Calculated properties

crystal & space group & system & experimental value & functional & remark & electron affinity χ [eV] \\
\hline
beta-copper mercury iodide & I-42m & (101) facet, 5.4 Å thin film & - & LDA & - & 3.5 \\
Ga$_5$AlN$_6$ (gallium aluminum nitride) & P31m & (10-10) facet, 9.6 Å thin film & - & PBE & - & 4.0 \\
PbGeBr$_2$I$_2$ & P2/m & isolated sheet, 2 ML & - & HSE03 & - & 4.1 \\
InGaSe2 & R3m & sheet, 2 layers & - & PBE+D3(BJ) & doubtful & 4.7 \\
alpha-tin monoselenide & Pnma & isolated sheet, 1L & SnSe (orthorhombic (GeS-type, Pnma)): electron affinity = 4.03 eV ((100) face, photoemission plus optical absorption) & LDA & doubtful: the k-points may have missed a band edge, or a crossing of bands & 3.7 \\
wurtzite gallium(III) nitride & P6$_3$mc & (10-10) facet, 8.3 Å thin film & electron affinity = 4.06 eV ((10-10) face, scanning tunnelling spectroscopy in vacuum) & PBE & - & 4.0 \\
Bi$_3$SbSe$_3$Te$_3$ & Cm & isolated sheet, 2 ML & - & LDA & doubtful & 4.8 \\
FeMgClBr$_3$ & - & isolated sheet & - & r2SCAN & doubtful & 5.2 \\
Sb$_2$SeTe$_2$ & R3m & isolated sheet, 2 ML & - & PBE+D3(BJ) & doubtful & 4.9 \\
galena (lead(II) sulfide) & - & (001) facet, 9.0 Å thin film & PbS (Fm-3m): electron affinity = 4.6 eV (300 K) & r2SCAN+rVV10 & - & 3.4 \\
SbVC$_2$ & R3m & isolated sheet, 2 ML & - & HSE06 & doubtful: the step to a band edge, which was taken from another method's bands, may not hold here & 5.5 \\
W$_2$S$_3$Se & Cm & isolated sheet, 3 ML & - & HSE06@PBE & doubtful & 4.5 \\
lanthana & P-3m1 & (0001) facet, 5.9 Å thin film & La2O3 (P-3m1): electron affinity = 1.9 eV & PBE & - & 1.8 \\
GaAlN$_2$ (gallium aluminum nitride) & Pmn2$_1$ & (100) facet, 7.9 Å thin film & - & PBEsol & - & 3.6 \\
MgTaNbO$_6$ (magnesium tantalum niobium oxide) & P-42$_1$m & (100) facet, 7.1 Å thin film & - & PBEsol & - & 5.2 \\
GeSb$_2$STe$_3$ & - & isolated sheet & - & HSE06 & doubtful & 4.6 \\
Ga$_2$In$_2$As$_3$Sb & Cm & (010) facet, 4.2 Å thin film & - & PBEsol & - & 3.7 \\
Cd$_2$AsCl & P3m1 & (11-20) facet, 4.4 Å thin film & - & PBEsol+D3(BJ) & - & 3.7 \\
CdGeI$_4$ & Pm & isolated sheet, 1L & - & vdW-DF-C09 & - & 3.9 \\
KLiAu2S2 & Amm2 & (010) surface, 8.8 Å film & - & PBEsol & doubtful: the cells may differ in a second way, such as a distortion that only some of them made, so their differences needn't come from the stated change & 2.7 \\
WSSe & - & neutral tungsten-site vacancy in a sheet, 36 atoms/cell & - & AM05 & doubtful & 5.3 \\
auric oxide & Fdd2 & (010) facet, 12.8 Å thin film & - & PBEsol & - & 6.3 \\
KNa$_2$Cl$_3$ (potassium sodium chloride) & Immm & (010) facet, 11.8 Å thin film & - & PBEsol & - & 1.5 \\
diamond (carbon) & - & (111) facet, H-terminated 16.5 Å slab & - & r2SCAN+rVV10 & - & 0.6 \\